Calculated properties

Formula  Space group  System  Functional  Remark  Result  observed
Ca2MgIn6  P-3m1  (11-20) slab, 9.6-Å-thick slab  r2SCAN+SOC  doubtful: it includes the strain energy of another functional's geometry  γ_surf 0.68 J m⁻²  -
Mg5PdAg4  -  thin (101)-oriented layer, ~13 Å slab cut parallel to {510} of the cubic parent structure, with Au occupying the outermost Ag sites  DFT-PBEsol  -  electronic density of states near the Fermi level (within about 0.2 eV) 0.321 states/eV per atom  -
PrRuSi  P4/nmm  -  TM  -  electronic density of states near the Fermi level (within about 0.4 eV) 1.567 states/eV per atom; spin polarization P close to the Fermi level 57.14 %; highest spin moment of any atom 2.076 μ_B  ordered moment 2.67 μB (for Pr, neutron diffraction)
RbScTe2  P63/mmc  (11-20) surface, 10.6 Å film  DFT-r2SCAN  -  E_vac − E_VBM 4.27 eV  -